We ran SevenNet-0 (machine-learned potential) on YCo₄Ni (space group P-6m2) and found that its GH is 50.68 GPa, its Hill-averaged Young's modulus is 136.4 GPa, its C11 is 198.9 GPa, its C12 is 116.8 GPa, its C13 is 111.2 GPa and its C33 is 260.6 GPa. We ran GGA-PBEsol on InGa₂AlSb₄ (space group Pmm2) and found that its GH is 27.25 GPa, its Hill-averaged Young's modulus is 69.17 GPa, its Hill-averaged Poisson ratio is 0.269, its empirical Vickers hardness estimate is 4.115 GPa and its longitudinal acoustic velocity (polycrystalline average) is 4.037 km s⁻¹. When FeHfO₃ (space group R-3) is calculated with GGA-PBE, the GH is 26.49 GPa, the Hill-averaged Young's modulus is 75.28 GPa, the C11 is 264.0 GPa, the C12 is 144.7 GPa, the C13 is 112.2 GPa and the C33 is 192.3 GPa. We ran MACE-MPA-0 (machine-learned potential) on HgBe₃S₃Se (space group P3m1) and found that its GH is 36.36 GPa, its Hill-averaged Young's modulus is 93.73 GPa, its C11 is 111.2 GPa, its C12 is 43.12 GPa, its C13 is 48.44 GPa and its C33 is 181.5 GPa. When HgZn₇SeTe₇ (space group Pm) is calculated with PET-OMat-S (machine-learned potential), the GH is 20.21 GPa, the Hill-averaged Young's modulus is 52.17 GPa, the Hill-averaged Poisson ratio is 0.291, the longitudinal acoustic velocity (polycrystalline average) is 3.466 km s⁻¹, the isotropic aggregate VS is 1.882 km s⁻¹ and the Debye characteristic temperature from elastic data is 202.0 K. We ran GGA-PBEsol on h-ScN (space group P6₃/mmc) and found that its GH is 71.02 GPa, its Hill-averaged Young's modulus is 187.1 GPa and its Hill-averaged Poisson ratio is 0.317. We ran SevenNet-l3i5 (machine-learned potential) on ZrVC₂ (space group P4/mmm) and found that its GH is 154.7 GPa, its Hill-averaged Young's modulus is 380.3 GPa, its C11 is 450.9 GPa, its C12 is 165.4 GPa, its C13 is 96.48 GPa and its C33 is 488.5 GPa. When BP (space group R3m) is calculated with LDA, the GH is 50.29 GPa, the Hill-averaged Young's modulus is 121.7 GPa, the C11 is 425.9 GPa, the C12 is 114.4 GPa and the C13 is 0.31 GPa. Experimentally, BP (F-43m) has a shear modulus of 136 GPa and a Young's modulus of 324 GPa. We ran GGA-PBEsol on antifluorite Rb₂Te and found that its GH is 5.68 GPa, its Hill-averaged Young's modulus is 14.85 GPa, its C11 is 21.12 GPa, its C12 is 8.62 GPa and its C44 is 5.33 GPa. We ran GGA-PBEsol on CdTe (space group P6₄22) and found that its GH is 17.34 GPa, its Hill-averaged Young's modulus is 46.36 GPa, its Hill-averaged Poisson ratio is 0.337, its longitudinal acoustic velocity (polycrystalline average) is 3.276 km s⁻¹, its isotropic aggregate VS is 1.626 km s⁻¹ and its Debye characteristic temperature from elastic data is 174.1 K. Measurements on CdTe (F-43m) find a shear modulus of 14.2 GPa, a Poisson's ratio of 0.4 and a longitudinal speed of sound of 3.08 km/s. Measurements on CdTe (phase not stated) find a Debye temperature of 158 K (low-temperature limit). Measurements on CdTe (zincblende, F-43m) find a Young's modulus of 37 GPa and a transverse speed of sound of 1.7 km/s (300 K). We ran GFN1-xTB (tight binding) on h-BN (space group P6₃/mmc) and found that its GH is 79.69 GPa, its Hill-averaged Young's modulus is 197.6 GPa, its C11 is 843.7 GPa, its C12 is 240.0 GPa, its C13 is 1.30 GPa and its C33 is 10.65 GPa. Measurements on it find a Young's modulus of 84.83 GPa (α, ceramic, 298 K, hot-pressed, parallel to pressing direction), a C11 of 819 GPa (hexagonal layered, Brillouin scattering), a C12 of 150 GPa (hexagonal, pyrolytic) and a C33 of 32 GPa (hexagonal). Measurements on BN (cubic, F-43m) find a shear modulus of 405 GPa (polycrystal, 298 K). When B₃NPAs (space group P3m1) is calculated with GGA-PBEsol, the GH is 108.5 GPa, the Hill-averaged Young's modulus is 271.6 GPa, the C11 is 293.4 GPa, the C12 is 155.8 GPa and the C13 is 63.88 GPa. When Ga4SbAs3 (space group P-43m) (on the lattice of In4SbAs3) is calculated with GFN1-xTB (tight binding), the GH is 19.19 GPa, the Hill-averaged Young's modulus is 45.73 GPa, the C11 is 46.06 GPa, the C12 is 14.04 GPa, the C44 is 21.66 GPa and the Hill-averaged Poisson ratio is 0.192. When Ge₃CO₈ (space group C2) (in the Si₃CO₈ lattice) is calculated with GGA-PBEsol, the GH is 31.83 GPa and the Hill-averaged Young's modulus is 77.57 GPa. We ran MACE-MPA-0 (machine-learned potential) on Sc₂Pd₃Al₃ (space group P-4m2) and found that its GH is 37.38 GPa, its Hill-averaged Young's modulus is 101.1 GPa, its C11 is 145.3 GPa, its C12 is 111.2 GPa, its C13 is 89.85 GPa and its C33 is 158.5 GPa. We ran PET-MAD-S 1.6 (machine-learned potential) on Nb₆AsP₅ (space group Cm) and found that its GH is 97.25 GPa and its Hill-averaged Young's modulus is 244.4 GPa. We ran SevenNet-0 (machine-learned potential) on zinc blende Si₀.₅Ge₀.₅ and found that its GH is 31.46 GPa, its Hill-averaged Young's modulus is 83.07 GPa, its C11 is 114.2 GPa, its C12 is 58.30 GPa and its C44 is 34.03 GPa. When BaCaFe₂O₆ (space group P4/mmm) is calculated with SevenNet-l3i5 (machine-learned potential), the GH is 55.77 GPa, the Hill-averaged Young's modulus is 144.5 GPa, the C11 is 182.9 GPa, the C12 is 91.25 GPa, the C13 is 82.30 GPa and the C33 is 181.9 GPa. We ran MACE-MPA-0 (machine-learned potential) on Hf₃AlC₂ (space group P6₃/mmc) (in the Ti₃AlC₂ lattice) and found that its GH is 158.8 GPa, its Hill-averaged Young's modulus is 411.1 GPa, its C11 is 521.6 GPa, its C12 is 228.0 GPa, its C13 is 245.4 GPa and its C33 is 516.6 GPa. When CoNi₂Cu (space group P2/m) is calculated with MACE-MPA-0 (machine-learned potential), the GH is 86.94 GPa, the Hill-averaged Young's modulus is 226.1 GPa, the Hill-averaged Poisson ratio is 0.300, the longitudinal acoustic velocity (polycrystalline average) is 5.852 km s⁻¹, the isotropic aggregate VS is 3.125 km s⁻¹ and the Debye characteristic temperature from elastic data is 464.7 K. When SiSSe (space group P3m1) is calculated with MACE-MPA-0+D3(BJ) (machine-learned potential), the GH is 21.73 GPa, the Hill-averaged Young's modulus is 56.61 GPa, the C11 is 158.6 GPa, the C12 is 56.75 GPa, the C13 is 9.51 GPa and the C33 is 49.56 GPa. When W₃Nb₃Co₇ (space group R3m) is calculated with PET-OMat-S (machine-learned potential), the GH is 105.9 GPa, the Hill-averaged Young's modulus is 274.6 GPa, the C11 is 382.9 GPa, the C12 is 148.1 GPa, the C13 is 135.3 GPa and the C33 is 418.8 GPa. We ran PET-OMAD-S (machine-learned potential) on Mo₆PtSi (space group Pm-3) and found that its GH is 133.3 GPa, its Hill-averaged Young's modulus is 341.6 GPa, its C11 is 493.8 GPa, its C12 is 143.0 GPa and its C44 is 110.8 GPa. We ran GGA-PBE on Cd2HgSe3 (space group Imm2) (remark: doubtful) and found that its GH is 12.67 GPa, its Hill-averaged Young's modulus is 34.69 GPa, its Hill-averaged Poisson ratio is 0.369, its longitudinal acoustic velocity (polycrystalline average) is 3.167 km s⁻¹, its isotropic aggregate VS is 1.444 km s⁻¹ and its Debye characteristic temperature from elastic data is 155.7 K.